Experiment gives bulk Pt (Fm-3m) a band gap of 0 eV (a metal, no gap).
Task: estimate the DFT (LDA) result for a hexagonal close-packed platinum(10-10) slab (12.0 Å film).
Answer: calculated energy gap 0.00 eV

Task: estimate the DFT (PBEsol) result for a MgAl(10-10) slab (#166) (14.0 Å film).
Answer: average nearest-neighbor distance 2.879 angstrom, distance between the top and bottom atomic planes of the slab 13.13 angstrom and shortest interatomic distance d_min 2.781 angstrom

In the lab, Ga2Se3 (Cc) shows a = 6.66 Å (diffraction structure determination, on the paper's own axes).
Task: estimate the DFT (PBE) result for monoclinic gallium sesquiselenide.
Answer: lattice parameter along the a axis 6.810 angstrom, unit-cell parameter b 11.98 angstrom, cell parameter along the c axis 6.774 angstrom and angle β between the conventional lattice vectors a and c 108.6 deg

Task: estimate the PET-OMAD-S (machine-learned potential) result for a neutral vacancy on the Hf sublattice in TiHfCN (#123) (under -1% of biaxial strain in the (001) plane (on the ordered crystal's own axes), 32-atom cell, from the pure elements).
Answer: ΔE_f 5.36 eV

Task: estimate the DFT (PBEsol) result for a CoNi2Si6(001) slab (#71) (5.7 Å film).
Answer: work function Φ 5.11 eV

Task: estimate the PET-OMat-S+D3(BJ) (machine-learned potential) result for an InAlSe3(10-10) slab (#155) (3.9 Å film).
Answer: surface energy γ 0.24 J m⁻²

Task: estimate the PW91 result for La4MgZn3 (#229).
Answer: density of states within about 0.4 eV of the Fermi energy 1.008 states/eV per atom

Task: estimate the DFT (PBE) result for the (010) surface of In2Hf2O7 (C2/m) (4.5 Å film).
Answer: ionization potential 6.49 eV

Task: estimate the PET-OMat-S (machine-learned potential) result for FeCoNi2 (Pmm2).
Answer: volume per atom 11.0 Å³/atom

Q: What does DFT (PBE) give for RuCuAl4 (I422) (remark: doubtful: it includes the strain energy of another functional's geometry)?
A: The E_form is -0.31 eV atom⁻¹.

Q: What does r²SCAN+rVV10 give for a GeSi2C2Sn(100) slab (#119) (6.9 Å film) (remark: doubtful: it includes the strain energy of another functional's geometry)?
A: The surface energy γ is 1.58 J m⁻².

Q: What does DFT (PBEsol) give for a Ti3AgS3(0001) slab (#194) (8.9 Å film)?
A: The work function Φ is 3.63 eV.